chalcopyrite CuInSe2 in I-42d / PET-MAD-S 1.6+D3(BJ) (machine-learned potential) / volume: 24 Å^3/atom [measured: volume = 24.26 Å³/atom (diffraction)]
B5N3PAs in Imm2, pressurized to 4 GPa / r2SCAN meta-GGA / volume: 8 Å^3/atom
Mg5PdIn in P4/mmm / rev-vdW-DF2 / volume: 22 Å^3/atom
SrFeIrSe6 in P312 / DFT-LDA (remark: doubtful) / volume: 21 Å^3/atom
Ge4SSeTe2 in R3m, (0001) in-plane biaxial strain of -0.5% / rev-vdW-DF2 / volume: 25 Å^3/atom
CuAlO2 in I-42d / HSE06 hybrid DFT / volume: 11 Å^3/atom [measured: CuAlO2 (R-3m): volume = 10.04 Å³/atom (diffraction)]
Pb2Sn2Se2TeS in Cm, -1.6% uniaxial strain parallel to [010] / r2SCAN0 (remark: doubtful: the cells may differ in a second way, such as a distortion that only some of them made, so their differences needn't come from the stated change) / volume: 30 Å^3/atom
Cd4MgTe5 in I-4m2 / r2SCAN meta-GGA / volume: 35 Å^3/atom
Cu2ZnSnSe3Te in Cm / PET-MAD-S 1.6 (machine-learned potential) / volume: 24 Å^3/atom
Cs2KMoBrF5 in I4mm, (001) in-plane biaxial strain of -1.5% / HSE06 hybrid DFT / volume: 24 Å^3/atom
SiSSe in Cmmm / rev-vdW-DF2 / volume: 25 Å^3/atom
BaAgZn2Ga in Imm2 / r2SCAN meta-GGA / volume: 23 Å^3/atom
Ta2NbV2 in Amm2 / HSE12 (remark: doubtful: it relaxed to a cell whose proportions differ from the given one's by over 8%) / volume: 16 Å^3/atom
O3-NaCoO2 in R-3m, (0001) in-plane biaxial strain of +1% / DFT-LDA / volume: 9 Å^3/atom
MnS in I-4m2 / r2SCAN meta-GGA / volume: 21 Å^3/atom [measured: MnS (F-43m): volume = 21.95 Å³/atom (diffraction)]
LiIrTe2 in P63/mmc / r2SCAN meta-GGA / volume: 24 Å^3/atom
AuSnBi in F-43m / r2SCAN meta-GGA / volume: 27 Å^3/atom
Ba3GaO in Pm-3m / AM05 / volume: 31 Å^3/atom
SnZrCl6 in R-3 / HSE06 hybrid DFT / volume: 29 Å^3/atom
Pb6SSe5 in C2/m, (100) in-plane biaxial strain of -1% / GFN1-xTB (tight binding) / volume: 25 Å^3/atom
MgPdO3 in P6322 / SevenNet-l3i5 (machine-learned potential) / volume: 12 Å^3/atom
Mg2Zn3CdS2Se4 in P1 / PET-OMat-S (machine-learned potential) / volume: 24 Å^3/atom
In5N4P in R3m, -0.75% uniaxial strain parallel to [0001] / GFN1-xTB (tight binding) / volume: 19 Å^3/atom
MoPd4 in I4/m, (001) in-plane biaxial strain of +1% / r2SCAN meta-GGA / volume: 15 Å^3/atom